## cubic PtEuGe (No. 198), (001) surface, 12.9 Å slab
HSE06 results
E_vac − EF: 3.7 eV

## tetragonal Rh2Ti2AsP (No. 115)
HSE06 results
G_VRH: 67.86 GPa
Hill-averaged Young's modulus: 181.7 GPa
alloy formation enthalpy from the F-43m parent compounds TiRhAs and TiRhP: 5.271 meV atom⁻¹
Hill-averaged Poisson ratio: 0.339
longitudinal wave speed cL in a polycrystal: 6.271 km/s
polycrystalline shear wave velocity: 3.095 km/s

## rhombohedral Rh3ScSi7 (No. 167), Pb_Si (9-fold site), 1-in-28 replacement
rev-vdW-DF2 results
DOS within ~0.4 eV of EF: 0.221 states/eV per atom

## triclinic Au3LaAs2 (No. 2), (100) surface, 8.4 Å slab
HSEsol results
DOS within ~0.2 eV of EF: 0.148 states/eV per atom

## Ba3LaTi4O12 (P4/mmm), Hf substituting for Ba (site 2 of 3), 1 in 6
r2SCAN+rVV10 results
ΔE_sub: 2.9 eV

## tetragonal Au14MnMg (No. 123)
HSE06 results
highest spin magnetic moment among all atomic sites: 4.608 μB

## tetragonal NiZrSi (No. 129), (001) surface, 12.7 Å slab
TM results
DOS within ~0.2 eV of EF: 0.564 states/eV per atom

## hexagonal ZnTe (No. 181), W_Zn, 1-in-12 replacement
r2SCAN results
ΔE_sub: 4.1 eV

## Ti6Rh7Al16 (Fm-3m), neutral Rh-on-Ti antisite, 29-atom cell
HISS results
DOS within ~0.4 eV of EF: 0.271 states/eV per atom

## tetragonal FeMnCaGe2 (No. 119), (100) surface, 7.7 Å slab
PBEsol results
γ_surf: 1.6 J/m2

## tetragonal CdRaSbF (No. 129), v_F^0, 32-atom host supercell, chemical potentials taken from the elemental phases
r2SCAN+D3(BJ)-ATM results
defect formation enthalpy ΔHf: 6.2 eV

## 1T-NbS2, Mg_Nb, x_Mg = 25%
r2SCAN+D3(BJ)-ATM results
DOS within ~0.4 eV of EF: 0.286 states/eV per atom

## orthorhombic Ta2TiGe6 (No. 21), (001) surface, 13.5 Å slab
PBEsol results
E_vac − EF: 4.3 eV

## orthorhombic SnNi2Sb (No. 57), (100) surface, 7.9 Å slab
r2SCAN results
E_vac − EF: 4.6 eV

## tetragonal Ti2CuSb3 (No. 115), Ge_Sb (5-fold site), 1-in-12 replacement
PET-MAD-S 1.6 (machine-learned potential) results
ΔE_sub: 0.5 eV

## In7AlAs3Sb5 (P3m1), B substituting for Al, 1 in 4
MACE-MPA-0 (machine-learned potential) results
ΔE_sub: 3.1 eV

## monoclinic Sc3NO3 (No. 11), Cl_O (site 3 of 3), 1-in-12 replacement
optB86b-vdW results
remark: doubtful: it includes the strain energy of another functional's geometry
ΔE_sub: 4.5 eV

## monoclinic GaFe6 (No. 12)
PBEsol results
magnetic moment: 1.8 μ_B/atom

## tetragonal HfNi2Ge2 (No. 139), (100) surface, 3.8 Å slab
HSE06 results
remark: doubtful: it includes the strain energy of another functional's geometry
γ_surf: 1.7 J/m2

## orthorhombic TaCa5N4F2 (No. 38), v_N^0 (4-fold site), cell size N_atoms = 36
PBEsol results
remark: doubtful: the cell isn't fully relaxed
DOS within ~0.4 eV of EF: 0.225 states/eV per atom

## hexagonal BaSi2 (No. 191)
r2SCAN results
unit-cell parameter a: 4.133 Å
c lattice constant: 5.108 Å
lab value: a = 4.39, c = 4.83 Å (diffraction)

## triclinic V4SrO10 (No. 2)
r2SCAN+D3(BJ)-ATM results
ΔEf: -2.8 eV per atom

## orthorhombic FeS2
r2SCAN results
G_VRH: 136.3 GPa
Hill-averaged Young's modulus: 316.2 GPa
Hill-averaged Poisson ratio: 0.160
longitudinal wave speed cL in a polycrystal: 8.268 km/s
polycrystalline shear wave velocity: 5.259 km/s
Debye temperature from elastic constants: 723.4 K
lab value: FeS2 (Pa-3): Debye temperature 645 K (from Debye-type fit to thermal expansion); FeS2 (pyrite, Pa-3): shear modulus 125.7 GPa (single crystal, 298 K), Young's modulus 299.9 GPa, Poisson's ratio 0.16, longitudinal speed of sound 7.9 km/s (mean value for mineral), transverse speed of sound 5.45 km/s

## rhombohedral OsLiF6 (No. 148)
LDA results
highest spin magnetic moment among all atomic sites: 2.030 μB